Formula & Symmetry & Method & Cell volume per atom [Å³/atom] & observed \\
\hline
BaFe4Sb12 & Im-3 & r2SCAN meta-GGA & 23.3 & - \\
AsI$_3$ & P$\bar{1}$, No. 2 & r2SCAN+D4 & 39.2 & AsI3 (R-3): volume 40.19 Å³/atom (diffraction) \\
MgV3O4 & I4/mmm & r2SCAN+U & 9.9 & - \\
AgTe$_3$ & Im$\bar{3}$m, No. 229 & rev-vdW-DF2 & 28.4 & AgTe3 (R3m): volume 28.44 Å³/atom (diffraction) \\
Sc$_2$Mg$_5$Pt$_5$Sn$_3$ & C2, No. 5 & DFT (PBE) & 21.6 & - \\
BaMnF$_4$ & Cmc2$_1$, No. 36 & r2SCAN+U+rVV10 & 15.6 & volume 16.13 Å³/atom (296 K, diffraction) \\
cubic Laves phase ZrIr$_2$ & - & r2SCAN meta-GGA & 16.8 & volume 16.61 Å³/atom (diffraction) \\
CsLiMg$_2$Bi$_2$ & Pmm2, No. 25 & HSEsol & 31.4 & - \\
MgCoCl$_4$ & P2/m, No. 10 & r2SCAN+U & 22.7 & - \\
CoFeCrS$_4$ & P4$_1$22, No. 91 & r2SCAN meta-GGA & 17.3 & - \\
gamma-ZrH & - & r2SCAN meta-GGA & 13.1 & volume 13.01 Å³/atom (diffraction) \\
HfAuGa & P$\bar{6}$m2, No. 187 & r2SCAN meta-GGA & 17.8 & - \\
BaMnO$_2$ & Cmcm, No. 63 & r2SCAN+rVV10 & 16.3 & - \\
MgTiVO$_4$ & P4$_1$22, No. 91 & r2SCAN meta-GGA & 10.7 & - \\
MgNiTiO4 & Imma & r2SCAN+U & 10.6 & - \\
Ca$_3$InGeI$_5$ & P3m1, No. 156 & optB86b-vdW & 37.0 & - \\